Computed values

Crystal  Symmetry  Case  Theory  Remark  Theoretical VBM–CBM gap [eV]  lab value
AgNbO₃ (silver niobate)  R-3c  -  DFT-HSE06  -  2.4  AgNbO3 (phase not stated): band gap 2.9 eV
Ca1 Mg2 Se3  Immm  -  DFT-HSE06  -  3.2  -
As3 Ga1 In3 Sb1  Amm2  -  DFT-r2SCAN  doubtful: the gap is so narrow that the bands may be crossed or inverted  0.1  -
SrAg2GeS4  I222  -  r2SCAN0  -  2.4  SrAg2GeS4 (tetragonal Ag2BaGeS4 type, I-42m): band gap 1.73 eV (powder, diffuse reflectance)
Mg1 O2 Zn1  P-3m1  +1% strain applied along the [0001] axis  DD-r2SCANH  -  4.8  Mg1 O2 Zn1 (alloy, P63mc): band gap 4.5 eV (film)
zircon-type yttrium orthovanadate  -  -  DFT-HSE06  -  4.5  band gap 3.8 eV
vacancy-ordered double perovskite cesium hexachlorogermanate  -  -  GW (G0W0@r2SCAN)  -  5.5  -
Al1 Cd1 Cu1 S3  Cm  -  r2SCAN0  -  2.9  -
Cs1 Sc1 Se1 Te1  R3m  -  DFT-HSE06  -  1.7  -
C3 Ca3 Se1  P-6m2  -  optB88-vdW  -  1.2  -
Mo1 Sn1 Te4  P-6m2  -  DFT-HSE06  -  0.0  -
tetragonal yttrium disilicide  -  +3% strain applied along the [100] axis  HISS  -  0.0  unstrained YSi2 (phase not stated): band gap 0 eV (metallic, no gap)
Tl₂Se (thallium(I) selenide)  P-3m1  -  DFT (LDA)  -  0.0  -
In2 N4 Sc1 Y1  R-3m  -  DD-r2SCANH  -  3.2  -
As1 Ge1 P1 Zn1  Cc  -  DFT-HSE06  -  1.6  -
Hf2 Sn1  P6₃/mmc  -  optB88-vdW  -  0.0  -